Calculated properties

Formula	Space group	Case	Theory	Result	measured
CuPt-ordered InGaAs2(11-20) surface	R3m, No. 160	12.5 Å slab	r²SCAN+D4	computed band gap 1.07 eV	bulk Ga0.5In0.5As (alloy, F-43m): band gap = 0.81 eV
monoclinic Zn4SSeTe2(010) surface	Cm, No. 8	4.2 Å slab	PBE	surface energy 0.18 J/m2	-
tetragonal BiOCl	P4/nmm, No. 129	-	PBE+D3(BJ)	volume 18.6 Å³/atom	volume = 18.52 Å³/atom (diffraction)
Sb2Te3	-	Vac(Te)^{0} (6-fold site) in a sheet, supercell of 45 atoms at an in-plane biaxial strain of -2%	HSE06	largest spin moment on one atom 0.000 μB	-